Computed values

At the DFT-PBE level, the (10-10) surface of SnSi3 (space group P-3m1) (3.5 Å film, hydrogen-capped) shows an E_vac − E_VBM of 4.70 eV.
According to DFT-r2SCAN, ordered In0.5Al0.25Ga0.25As0.75Sb0.25 (space group Pm) (remark: doubtful: the gap is so narrow that the bands may be crossed or inverted) has a calculated energy band gap of 0.12 eV.
At the GLLB-SC level, Mg6P3BrCl2 (space group R32) shows a hole conductivity effective mass (directional harmonic mean) of 0.795 m_e.
According to DFT-r2SCAN, MoB4 (space group Immm) has an enthalpy of formation of -0.17 eV atom⁻¹.
According to DFT-r2SCAN, the (10-11) surface of ZrCo6Ge6 (space group P6/mmm) (11.5 Å film) has a workfunction of 4.88 eV.
At the DFT-r2SCAN level, the (001) surface of MoPt2-type VPt2 (space group Immm) (4.2 Å film) shows a near-Fermi-level density of states (DOS, window half-width ≈ 0.2 eV) of 1.644 states/eV per atom.
At the rigid-ion Morse (force field) level, Zn2SiO4 (space group Pbam) shows a volume of 9.2 Å³ per atom. Measurements on Zn2SiO4 (R-3) find a volume of 12.52 Å³/atom (diffraction).
According to BLYP, a Br-for-Se substitution (site 1 of 5) in ordered CdSe0.625Te0.375 (space group Cm) (1 out of 10) (remark: doubtful: it includes the strain energy of another functional's geometry) has an energy of substitution of 0.36 eV.
At the DFT-PBE level, a Ga-for-Mg substitution (site 2 of 2) in Mg5ZnO6 (space group P31m) (x_Ga = 20%) shows a calculated widest band gap in the vicinity of the Fermi level of 2.256 eV and a calculated highest occupied to lowest unoccupied eigenvalue gap of 0.000 eV.
According to vdW-DF-cx, the (11-20) surface of In5P4Sb (space group R3m) (4.2 Å film) has an E_vac − E_VBM of 5.20 eV.
At the PBE+D3 level, InGaAl4N6 (space group Cm) (remark: doubtful) shows a hole conductivity effective mass (directional harmonic mean) of 1.287 m_e.
At the DFT (LDA) level, the (111) surface of Co3Au (space group Pm-3m) (8.4 Å film) shows a maximum spin magnetic moment on a single atom of 1.745 μ_B.
According to DFT-PBEsol, a substitutional Pt impurity (site 2 of 2) in 4H-Ag (1 out of 36) has a near-Fermi-level density of states (DOS, window half-width ≈ 0.4 eV) of 0.299 states/eV per atom.
According to DFT-PBE, Sr2Pb2BiAs2Cl3 (space group Cm) has a calculated density of 5.650 g/cm³, an average nearest-neighbor distance of 2.902 Å, a cell length a of 16.59 Å, a lattice parameter b of 4.519 Å, a unit-cell parameter c of 8.776 Å and a conventional-cell β of 109.5 deg.
At the DFT (LDA) level, the RhPt (110) surface (space group P4/mmm) (5.8 Å thin film) shows a near-Fermi-level density of states (DOS, window half-width ≈ 0.2 eV) of 1.823 states/eV per atom.
According to DFT-PBEsol, a neutral Ru-on-Al antisite in Ru2GaAl (space group P4/mmm) (32-atom cell) has an avg. 1NN radial relaxation around the defect (+ outward, − inward) of -0.003 Å and a maximum displacement of a host atom from its unrelaxed position of 0.019 Å.
According to DFT-PBE, Bi4AsTe4I (space group C2/m) has a cell length a of 21.24 Å, a lattice parameter b of 4.389 Å, a unit-cell parameter c of 7.716 Å, a calculated density of 7.178 g/cm³, an average nearest-neighbor distance of 3.090 Å and a conventional-cell β of 95.16 deg.
At the DFT-PBE level, TaNb2Si6 (space group C222) shows a near-Fermi-level density of states (DOS, window half-width ≈ 0.4 eV) of 0.322 states/eV per atom and a TaSi2–NbSi2 mixing energy (P6222 endmembers as reference) of -1.249 meV/atom.
At the HSE06@PBE level, the (11-20) surface of MgCdSe2 (space group P3m1) (6.4 Å film) shows an EA of 3.48 eV.
At the DFT-PBEsol level, the tetragonal CrB (110) surface (space group I4_1/amd) (5.1 Å thin film) (remark: doubtful) shows a surface formation energy of 3.37 J m⁻².
At the r²SCAN+rVV10 level, a sheet of 6R-PbI2 (space group R-3m) (1 layer) shows a cleavage energy E_cl of 0.17 J m⁻².
According to DFT-PBEsol, a H-for-O substitution in B1 ZnO (x_H = 25%) has a cell length a of 4.295 Å, an average distance from the impurity site to the 6 nearest atoms of 2.147 Å and a ΔV_atom/V_atom of 2.107 %.
According to mBJ, a neutral Si vacancy defect in willemite-II Si3N4 (calculated in a cell of 28 atoms) has a net spin magnetization integrated over the cell of 4 μ_B and a maximum spin magnetic moment on a single atom of 0.557 μ_B.
At the HSE06@PBE level, the AlSb (110) surface (space group F-43m) (19.6 Å thin film) shows an EA of 3.95 eV. When it is measured, the electron affinity is 3.65 eV (single crystal, (110) face, photoelectric threshold minus gap).